{"compound": "MoSSe", "system": "freestanding sheet", "method": "HSEsol", "calculated energy band gap [eV]": 2.24}
{"compound": "In6Se7", "space_group": "P21/m", "system": "at 0.5 GPa", "method": "rev-vdW-DF2", "calculated energy band gap [eV]": 0.00, "observed": "In6Se7 (P21/m) at ambient pressure: band gap = 0.52 eV (thermal activation of intrinsic conductivity)"}
{"compound": "Cu3Au-type TiZn3", "method": "r2SCAN+rVV10", "calculated energy band gap [eV]": 0.00}
{"compound": "parkerite-type Pd3Bi2Se2", "system": "+2% biaxial strain parallel to (010)", "method": "PBEsol", "calculated energy band gap [eV]": 0.00, "observed": "unstrained Pd3Bi2Se2 (C2/m): band gap = 0 eV (a metal, no gap)"}
{"compound": "PbCdS2", "space_group": "R-3m", "system": "with the lattice vectors of PbCdSe2", "method": "PBE", "calculated energy band gap [eV]": 1.00}
{"compound": "In2TeS", "space_group": "Fmmm", "system": "-0.8% [001] uniaxial strain", "method": "LDA", "calculated energy band gap [eV]": 0.00}
{"compound": "LaPt2GeGa", "space_group": "Pmm2", "method": "MS2", "calculated energy band gap [eV]": 0.00}
{"compound": "Ni4AgPdSn2", "space_group": "R3m", "method": "PBEsol", "calculated energy band gap [eV]": 0.00}